DFT results

[rVV10] boron nitride in Fmm2 (remark: without LO-TO splitting): highest zone-center phonon = 1325 cm-1 [expt.: BN (hexagonal, AA' stacking, P63/mmc): highest zone-centre phonon 1366 cm⁻¹ (Raman spectroscopy)]
[GGA-PBEsol] NaInTe2 in P-4m2 (remark: without LO-TO splitting): highest zone-center phonon = 183 cm-1
[MEAM (force field)] NiCu2 in P-3m1, +1.5% uniaxial strain along [11-20] (remark: without LO-TO splitting): highest zone-center phonon = 240 cm-1
[r2SCAN+D3(BJ)] 2H-tungsten(IV) selenide, -1.5% uniaxial strain along [11-20] (remark: without LO-TO splitting): highest zone-center phonon = 313 cm-1 [expt.: unstrained WSe2 (P63/mmc): highest zone-centre phonon 310 cm⁻¹ (resonant Raman scattering)]